Computed values

Cd1 Mg3 Se4 in No. 166 was studied in DFT-r2SCAN, where its volume equals 21 Å³/atom.
B1 Ir2 La1 Zn2 in No. 123 was studied in mBEEF, where its volume equals 16 Å³/atom.
Within DFT-r2SCAN, Ge3 Si3 Sn2 in No. 8 is found to have a volume of 24 Å³/atom.
Nb2RuMo in C2/m was studied in PET-MAD-S 1.6 (machine-learned potential), where its volume equals 16 Å³/atom.
Within HISS, Pb3 S4 Sn1 in No. 123 is found to have a volume of 26 Å³/atom.
Ca1 O4 Sr1 in No. 5 (-3% (001) biaxial strain) was studied in DFT-PBEsol, where its volume equals 13 Å³/atom.
Within DFT-r2SCAN, HfAu4 in I4/m (-0.5% uniaxial strain along [001]) is found to have a volume of 18 Å³/atom.
Hf2 In3 Mg6 Zr1 in No. 12 was studied in HSE12s, where its volume equals 21 Å³/atom.
As1 Ba1 I1 Sr1 in No. 160 (+1.6% (11-20) biaxial strain) was studied in DFT-PBEsol, where its volume equals 38 Å³/atom.
Within DFT-r2SCAN, C2 Ge1 Si1 in No. 115 is found to have a volume of 11 Å³/atom.
Within DFT (LDA), S2 Se1 Te1 Zn4 in No. 6 (uniaxial strain ε = +0.8% along [100]) is found to have a volume of 22 Å³/atom.
Within DFT-PBEsol, In2 Mg6 Rh1 in No. 189 is found to have a volume of 20 Å³/atom.
Within DFT-HSE06, Ga4 In2 La2 Pd1 Pt1 in No. 21 is found to have a volume of 21 Å³/atom.
Within AM05, RhSn2 in I4/mcm (+2% biaxial strain in the (001) plane) is found to have a volume of 20 Å³/atom. In the lab, unstrained RhSn2 (I4/mcm) shows a volume of 19.37 Å³/atom (diffraction).
Within PET-OMAD-S (machine-learned potential), BaCaMg4Sb2Bi2 in Cm is found to have a volume of 31 Å³/atom.
Within rVV10, P1 S1 in No. 15 (external pressure of 4 GPa) is found to have a volume of 20 Å³/atom. Experimentally, P1 S1 (C2/c) at ambient pressure has a volume of 23.57 Å³/atom (diffraction).